First-principles data

GFN1-xTB (tight binding) predicts that ordered In$_{0.75}$Al$_{0.25}$P (P3m1, no. 156) has an average volume per atom of 25.2 Å³/atom. PBE+D3(BJ) gives ordered InSe$_{0.75}$S$_{0.25}$ (R3m, no. 160) (-1.6% isotropic strain within the (0001) plane) an out-of-plane strain ε$_⊥$ for the (0001) orientation of 1.398 %. r2SCAN meta-GGA predicts that nitratine (sodium nitrate) (uniaxial [11$\bar{2}$0] strain of +1%, laterally clamped) has a strain energy E$_s$ of 0.061 meV per atom and a longitudinal stress in uniaxial tension (+) or compression (−) of 0.644 GPa. PBE0@PBE predicts that ZrSi$_4$C$_5$ (P3m1, no. 156) has a calculated minimum vertical band gap of 2.161 eV. DFT (PBE) predicts that In$_3$La (Pm$\bar{3}$m, no. 221) has a Debye temperature Θ$_D$ from the average sound velocity of 216.7 K. In the lab, it shows a Debye temperature of 194 K (calorimetric, specific heat at 1.5-4.2 K). DFT (PBE) gives Pb$_2$CuO$_3$ (Immm, no. 71) a lattice constant a of 3.546 angstrom, a unit-cell parameter b of 4.003 angstrom, a c of 13.16 angstrom, a calculated density of 9.348 g/cm3 and an avg. NN distance r$_{NN}$ of 2.181 angstrom. DFT (PBEsol) gives ordered Sc$_{0.5}$Al$_{0.5}$N (Cm, no. 8) (uniaxial [001] strain of +3%, laterally clamped) (remark: doubtful) a hole conductivity effective mass (directional harmonic mean) of 2.232 m_0. DFT (PBE) predicts that Mo3Fe2C (P4132) has an average volume per atom of 12.7 Å³/atom.